With DFT (PBEsol), we obtain for CdNiBa₂C₆ [Fm3̄m] (remark: doubtful) a DOS within ~0.2 eV of E_F of 0.881 states/eV per atom and a largest single-site spin moment (m_max) of 0.398 μ_B.

With DFT (r2SCAN), we obtain for Ta₂S₅ [Cmmm] (external pressure of 4.5 GPa) a length of lattice vector a of 4.827 Å, a unit-cell edge length b of 14.37 Å, a c lattice constant of 4.694 Å, a density of 5.326 g/cm3, an average nearest-neighbor distance of 2.352 Å and a minimum first-shell distance around S of 2.314 Å.

Calculations on InGa₅P₂As₄ [R3] with HSE06@PBE yield a computed E_g^dir of 1.205 eV.

With hybrid DFT (HSE06), we obtain for galena (PbS) a computed band gap of 0.98 eV. Experimentally, it has a band gap of 0.41 eV (bulk).

Calculations on NbTa₂N₃ [Imm2] (+3.6% uniaxial deformation along [001]) with PET-OMat-S (machine-learned potential) yield a strain energy per atom of 23.64 meV/atom and a uniaxial tensile stress (negative in compression) of 18.48 GPa.

With DFT (PBE), we obtain for Bi2ZrWO8 [C2] (+2.4% biaxial strain in the (010) plane, other dimensions held) a computed E_g^dir of 2.312 eV.

With DFT (PBEsol), we obtain for Ti [P6/mmm] a length of lattice vector a of 4.507 Å, a c lattice constant of 2.796 Å, a density of 4.850 g/cm3, an average nearest-neighbor distance of 2.666 Å and a shortest Ti–X distance (X any atom) of 2.602 Å. In experiments on it, a = 4.625, c = 2.813 Å (ω, hP2, metastable, decompressed). In experiments on Ti (P63/mmc), the density is 4.5 g/cm³ (298 K).

With PET-OMat-S+D3(BJ) (machine-learned potential), we obtain for AlGa₅N₆ [P31m] (-0.75% (0001) biaxial strain) a mean atomic volume of 11.2 Å3/atom.

With DFT (PBEsol), we obtain for ZnCoTe₂ [P4̄m2] a net magnetic moment μ of 0.00 μB/atom.

Calculations on PbNi₄O₈ [R3̄m] with PBE+U yield a length of lattice vector a of 5.793 Å and a c lattice constant of 17.37 Å.

With DFT (r2SCAN), we obtain for ordered Zr₀.₅Ti₀.₅O₂ [I4̄m2] (+0.8% (001) biaxial strain) a computed E_g^dir of 2.835 eV. Measurements on unstrained Zr0.5Ti0.5O2 (alloy, Pbcn) find a band gap of 3.65 eV (diffuse reflectance at room temperature).

With DFT-LDA, we obtain for RuMoSe₂Te₂ [P2/m] a mean atomic volume of 21.2 Å3/atom.

Calculations on L12 Al₃Lu with MS2 yield a computed band gap of 0.00 eV. In the lab, Al3Lu (Pm-3m) shows a band gap of 0 eV (a metal, no gap).

With r2SCAN+SOC, we obtain for SnGa [P63mc] a computed band gap of 0.00 eV.

With RPBE, we obtain for MoCrC₂ [R3̄m] a computed band gap of 0.00 eV.

With DFT (PBE), we obtain for VC [Fm-3m] (on the lattice of TiC) a DOS within ~0.2 eV of E_F of 0.693 states/eV per atom, a mean magnitude of the group velocity on the Fermi surface of 3.978 10⁵ m/s, a Hill-averaged shear modulus G_H of 146.8 GPa, a modulus of elasticity (Hill average) of 345.9 GPa, an elastic stiffness c11 of 358.3 GPa and an elastic stiffness c12 of 89.42 GPa. Measurements on unstrained VC (B1, Fm-3m) find a Young's modulus of 434 GPa. Measurements on unstrained VC (Fm-3m) find a shear modulus of 157 GPa (298 K).